BiYLa3Sb3 in #38
functional: PET-OMat-S (machine-learned potential)
volume per atom: 34.3 A^3/atom

Li2GeO3 in #44
functional: PBEsol
volume per atom: 10.5 A^3/atom
experimental value: Li2GeO3 (Cmc21): volume = 10.66 Å³/atom (diffraction)